When tetragonal PtNiCo2 in P4mm is calculated with WC, the density of states within about 0.2 eV of the Fermi level is 1.113 states/eV per atom, the mean Fermi velocity is 2.295 10⁵ m/s, the spin polarisation near the Fermi level is -73.04 % and the largest spin moment on one atom is 1.878 μB. When 1T-TiS2 (+2% biaxial strain in the (0001) plane, other dimensions held) is calculated with GFN1-xTB (tight binding) (remark: doubtful: it relaxed to a cell whose proportions differ from the given one's by over 8%), the lowest optical phonon at the zone centre (negative if imaginary) is 206.5 cm⁻¹. We ran DFT (PBEsol) on ScIn2Al3N6 in P3m1 and found that its calculated band gap is 0.75 eV. We ran DFT-LDA on hexagonal ordered Sc0.25Ga0.75N in P-6m2 (at 4.5 GPa) and found that its volume is 11.1 Å³ per atom. We ran PBE0@PBE on a two-dimensional structure of GeBiSbTe4 (remark: doubtful) and found that its electron affinity is 3.78 eV. When tetragonal HfMoC2 in P4/mmm (on the lattice of HfTiC2) is calculated with DFT (PBEsol), the calculated band gap is 0.00 eV. When W4MoN5 in P-6m2 (+1.6% biaxial strain in the (0001) plane) is calculated with DFT-LDA, the density of states within about 0.2 eV of the Fermi level is 0.546 states/eV per atom. When spinel ZnCr2S4 in Fd-3m (-0.5% uniaxial strain along [001]) is calculated with PBE0, the calculated band gap is 2.37 eV. When orthorhombic CuInF4 in Cmmm (+3.6% shear strain between [010] and [100]) is calculated with PBE+U, the largest spin moment on one atom is 0.131 μB. We ran r2SCAN meta-GGA on Zr3Hf in Pm-3m and found that its density of states within about 0.2 eV of the Fermi level is 1.394 states/eV per atom and its mean Fermi velocity is 4.508 10⁵ m/s. When a two-dimensional structure of TaNbMo2Se8 (+1.5% uniaxial strain in its plane, at right angles to a shortest lattice vector, other dimensions held) is calculated with DFT (PBE), the mean distance to the nearest neighbour is 2.571 Å, the height between the outermost atoms is 3.344 Å, the shortest distance from Se to its first shell of neighbours is 2.562 Å and the longest distance from Se to its first shell of neighbours is 2.618 Å. When HfO2 in P42/nmc (+4.5% biaxial strain in the (001) plane, other dimensions held) is calculated with rev-vdW-DF2, the energy relative to the unstrained cell is 79.47 meV/atom and the mean in-plane stress, positive in tension is 23.70 GPa. We ran Stillinger-Weber (force field) on CdHg3S3Se in Amm2 (remark: without LO-TO splitting) and found that its top optical phonon is 351 cm⁻¹. When orthorhombic NbMo3 in Cmmm (-1% uniaxial strain along [010]) is calculated with r2SCAN meta-GGA, the volume is 16.1 Å³ per atom. When rhombohedral AlInO3 in R-3c is calculated with r2SCAN meta-GGA (remark: doubtful), the hole mass (harmonic mean over directions) is 5.663 m_e. We ran HSE06 hybrid DFT on rhombohedral ordered InSe0.75S0.25 in R3m and found that its calculated band gap is 0.75 eV. We ran rev-vdW-DF2 on trigonal ordered WS1.5Se0.5 in P3m1 and found that its lattice constant a is 3.203 Å, its lattice constant c is 12.59 Å, its density is 8.057 g/cm³ and its mean distance to the nearest neighbour is 2.439 Å. When Zn3Se2Te in P-3m1 is calculated with MS2, the density of states within about 0.2 eV of the Fermi level is 0.235 states/eV per atom. When trigonal InGaAl2N4 in P3m1 (+2% biaxial strain in the (0001) plane) is calculated with HSEsol, the calculated band gap is 2.31 eV. When rhombohedral WCu in R-3m is calculated with EAM (force field), the volume is 15.1 Å³ per atom. We ran r2SCAN meta-GGA on BaCaHf2O6 in Fm-3m (on the lattice of BaCaTi2O6) and found that its mean distance to the nearest neighbour is 2.127 Å and its mean distance from the Hf site to its 6 nearest neighbours is 1.964 Å. When orthorhombic TaW in Cmmm (+3% uniaxial strain along [100]) is calculated with PET-OMAD-S (machine-learned potential), the energy relative to the unstrained cell is 7.707 meV/atom and the uniaxial stress, positive in tension is 5.179 GPa. When spinel CdAl2S4 is calculated with SCAN, the mean electron mass is 0.44 electron masses. When PbCdSSe in R3m is calculated with DFT (PBEsol), the hole mass (harmonic mean over directions) is 0.443 m_e. When monoclinic NbCr3C4 in C2/m (no spin) is calculated with DFT (PBE), the lattice constant a is 9.736 Å, the lattice constant b is 2.948 Å, the lattice constant c is 5.239 Å, the density is 6.667 g/cm³ and the mean distance to the nearest neighbour is 1.985 Å. We ran DFT (PBEsol) on rhombohedral CsCd4As3 in R-3m and found that its calculated band gap is 0.00 eV. We ran HSE06@PBE on orthorhombic ordered Ge0.5Si0.5O2 in Cmmm (-1% uniaxial strain along [100]) and found that its calculated smallest direct gap is 4.682 eV. When Y2GeSiO7 in Pm (-2% biaxial strain in the (001) plane) is calculated with MACE-MPA-0 (machine-learned potential), the volume is 13.5 Å³ per atom. We ran DFT (PBEsol) on Ca3BPO3 in P63/mmc and found that its elastic constant C33 is 101.8 GPa, its elastic constant C44 is 36.13 GPa, its Poisson's ratio (Hill average) is 0.228, its longitudinal speed of sound in a polycrystal is 6.983 km/s, its transverse speed of sound in a polycrystal is 4.144 km/s and its elastic Debye temperature is 541.1 K. We ran DFT-LDA on K2NiF4-type Sr2CrO4 and found that its volume is 12.3 Å³ per atom. When Sr2CrO4 (Pna21) is measured, the volume is 14.80 Å³/atom (diffraction). We ran DFT (PBE) on Ta2NbN3 in P-62m (remark: without LO-TO splitting) and found that its top optical phonon is 688 cm⁻¹. When trigonal HfZrTiN3 in P3m1 (-0.5% uniaxial strain along [0001]) is calculated with DFT (PBE), the mean transverse strain is 0.151 %.